Simulation summary

CAM-B3LYP predicts that orthorhombic Sc<sub>4</sub>Te<sub>3</sub>SeCl<sub>4</sub> (space group Fmm2) has a calculated bandgap energy of 4.03 eV.
HSE06 gives a (11-20)-oriented rhombohedral GaAl<sub>4</sub>N<sub>2</sub>As<sub>3</sub> surface (space group R3m) (7.3 Å thin film) (remark: doubtful: the cells may differ in a second way, such as a distortion that only some of them made, so their differences needn't come from the stated change) a conduction band minimum below the vacuum level of 3.38 eV.
PBEsol+D3 gives a sheet of γ-indium(II) selenide (1 monolayer) a calculated bandgap energy of 1.73 eV. As measured, InSe (R3m) has a band gap of 1.62 eV (nanostructure, 4 layers, 300 K, Photoluminescence).
HSE06 predicts that the (100) surface of SrCo2Ga2 (space group P4/nmm) (4.2 Å film) has a net spin moment of 0.62 μ_B/atom.